Within r2SCAN+rVV10, tetragonal AlNbO4 (space group P-4m2) (with the lattice vectors of ScNbO4) is found to have a calculated VBM–CBM gap of 2.12 eV.
cubic CdZnIn4O8 (space group F-43m) (uniaxial strain ε = +0.75% along [001]) was studied in GGA-PBEsol, where its cell volume per atom equals 13.6 Å³/atom.
Within GGA-PBE, Ir2NiCu (space group I4/mmm) (on the lattice of Co2NiCu) is found to have an average nearest-neighbor distance of 2.462 Å and a ⟨d⟩ from the Ir site to its 12 NNs of 2.510 Å.
Within GGA-PBE, Hf6Ni7Ga8Al8 (space group Fm-3m) is found to have a calculated k-mesh bandgap (can be wider than the actual bandgap, values under 0.1 eV given as 0) of 0.00 eV.
Experiment gives S (Fddd) a band gap of 2.5 eV. S (space group C2/m) was studied in SCAN, where its calculated VBM–CBM gap equals 0.00 eV.
monoclinic YScSi2O7 (space group C2) ((001) biaxial strain, ε = +0.75%) was studied in GGA-PBE, where its cell parameter a equals 6.801 Å, its cell length b equals 8.842 Å, its c lattice constant equals 4.702 Å, its ρ_calc equals 3.628 g/cm3, its average nearest-neighbor distance equals 1.743 Å and its shortest Sc–X distance (X in the first shell) equals 2.134 Å.
When SiC (P63mc) is measured, the density is 3210 kg/m³ (6H, 300 K) and a = 3.08, c = 15.07 Å (moissanite, 6 formula units per cell). moissanite-6H (SiC) (P63mc starting geometry (form 1)) was studied in r2SCAN meta-GGA, where its ρ_calc equals 3.225 g/cm3, its average nearest-neighbor distance equals 1.885 Å, its cell parameter a equals 3.078 Å, its c lattice constant equals 15.10 Å and its minimum nearest-neighbour distance for Si equals 1.884 Å.
Experiment gives GaSe (P-6m2) a volume of 24.14 Å³/atom (diffraction). Within DFT-LDA, hexagonal GaSe (space group P63/mmc) (initial structure: wurtzite) is found to have a cell volume per atom of 24.4 Å³/atom.
Within PET-OMat-S (machine-learned potential), cubic NiAg3 (space group Pm-3m) is found to have a minimum optical phonon frequency ω_min at the Γ point (imaginary modes negative) of 106.9 cm⁻¹.
Li2GeMoO6 (space group R-3) was studied in DFT-LDA (remark: doubtful: it includes the strain energy of another functional's geometry), where its formation energy per atom equals -2.24 eV per atom.
monoclinic MoPAs (space group Cm) (uniaxial strain ε = +1.6% along [100]) was studied in GGA-PBEsol, where its cell volume per atom equals 15.6 Å³/atom.
Within GGA-PBE, a sheet of MoPtS4 is found to have a workfunction of 5.21 eV.
hexagonal GdRh5 (space group P6/mmm) was studied in GGA-PBEsol, where its electronic density of states near the Fermi level (within about 0.2 eV) equals 1.246 states/eV per atom and its spin polarisation near the Fermi level equals 2.60 %.
hexagonal ordered GaSe0.5S0.5 (space group P-6m2) ((0001) biaxial strain, ε = -3.6%) was studied in GLLB-SC, where its calculated min. direct gap equals 3.337 eV.
Sn5S8Se2 (space group P-3m1) was studied in PBE+D3(BJ), where its cell parameter a equals 3.702 Å, its c lattice constant equals 29.20 Å, its ρ_calc equals 4.830 g/cm3 and its average nearest-neighbor distance equals 2.606 Å.
monoclinic CsLuC2O6 (space group C2/c) (under 20 GPa) was studied in GGA-PBEsol (remark: doubtful), where its orientationally averaged effective hole mass (harmonic average) equals 3.251 m_e.
Al2PSb (space group R3m) (at 1 GPa) was studied in GGA-PBE (remark: without LO-TO splitting), where its highest phonon wavenumber at q = 0 (without LO–TO splitting) equals 413 cm⁻¹.
Within GGA-PBEsol, a sheet of MoTe2 is found to have an average two-dimensional elastic modulus E2D of 86.69 N/m.
Within MACE-MPA-0 (machine-learned potential), B20 CoSi is found to have a minimum optical phonon frequency ω_min at the Γ point (imaginary modes negative) of 175.8 cm⁻¹.
tetragonal SiTeH2 (space group P4/mmm) was studied in rev-vdW-DF2, where its cell volume per atom equals 16.0 Å³/atom.
Within PET-MAD-S 1.6 (machine-learned potential), Cs2SnI6 (space group Fm-3m) (+0.75% biaxial strain in the (001) plane) is found to have a strain energy per atom of 0.068 meV/atom and an average in-plane stress (tensile positive) of 0.064 GPa.
Within PET-OMat-S (machine-learned potential), orthorhombic MnNiZn2Te4 (space group Pmm2) is found to have a bulk modulus K of 45 GPa.
triclinic Al12P6As3BiSb2 (space group P1) was studied in PET-OMat-S+D3(BJ) (machine-learned potential), where its minimum optical phonon frequency ω_min at the Γ point (imaginary modes negative) equals 36.77 cm⁻¹.
Within HSE06@PBE, orthorhombic Ge2CO6 (space group C222) (under 5 GPa) is found to have a calculated min. direct gap of 5.458 eV.